First-principles data

Within DFT-PBEsol, tetragonal Au1 In3 Sb4 in I-42m, tetragonal (remark: without LO-TO splitting) is found to have a highest phonon wavenumber at q = 0 (without LO–TO splitting) of 171 cm^-1. Within DFT-PBEsol, tetragonal Cd2 Mg1 S3 in I-4m2, tetragonal (remark: without LO-TO splitting) is found to have a highest phonon wavenumber at q = 0 (without LO–TO splitting) of 347 cm^-1. Experimentally, unstrained Ni1 S2 (Pa-3) has a highest zone-centre phonon of 490 cm⁻¹ (Raman). trigonal Ni1 S2 in P-3m1, trigonal (at the lattice parameters of NiSe2) was studied in DFT (LDA) (remark: without LO-TO splitting), where its highest phonon wavenumber at q = 0 (without LO–TO splitting) equals 311 cm^-1. tetragonal Au1 Li1 in I41/amd, tetragonal was studied in DFT-r2SCAN (remark: without LO-TO splitting), where its highest phonon wavenumber at q = 0 (without LO–TO splitting) equals 360 cm^-1. Within PET-OMat-S (machine-learned potential), Hf2WN3 in Immm (remark: without LO-TO splitting) is found to have a highest phonon wavenumber at q = 0 (without LO–TO splitting) of 520 cm^-1. Within DFT-r2SCAN, tetragonal Li1 Ru1 Zn2 in P4/mmm, tetragonal (remark: without LO-TO splitting) is found to have a highest phonon wavenumber at q = 0 (without LO–TO splitting) of 400 cm^-1. Within r2SCAN+rVV10, 2H-WTe2 in P63/mmc, hexagonal (remark: without LO-TO splitting) is found to have a highest phonon wavenumber at q = 0 (without LO–TO splitting) of 247 cm^-1. Within DFT-r2SCAN, tetragonal Al1 Mg1 Zr2 in P4/mmm, tetragonal (remark: without LO-TO splitting) is found to have a highest phonon wavenumber at q = 0 (without LO–TO splitting) of 299 cm^-1. Within DFT-r2SCAN, tetragonal Mn1 P1 Zn1 in P4/nmm, tetragonal (remark: without LO-TO splitting) is found to have a highest phonon wavenumber at q = 0 (without LO–TO splitting) of 372 cm^-1. Within DFT-HSE06, Li2CdSnBr6 in R3 (-0.75% biaxial strain in the (10-10) plane) (remark: without LO-TO splitting) is found to have a highest phonon wavenumber at q = 0 (without LO–TO splitting) of 223 cm^-1. Within DFT-PBEsol, hexagonal N1 Sc2 in P63mc, hexagonal ((11-20)-plane biaxial strain: +3.6%, cell clamped out of plane) (remark: without LO-TO splitting) is found to have a highest phonon wavenumber at q = 0 (without LO–TO splitting) of 453 cm^-1. Measurements on BeSe (F-43m) find a highest zone-centre phonon of 501 cm⁻¹ (film, Raman scattering). Within DFT-r2SCAN, B3 BeSe (-0.5% (001) biaxial strain) (remark: without LO-TO splitting) is found to have a highest phonon wavenumber at q = 0 (without LO–TO splitting) of 501 cm^-1.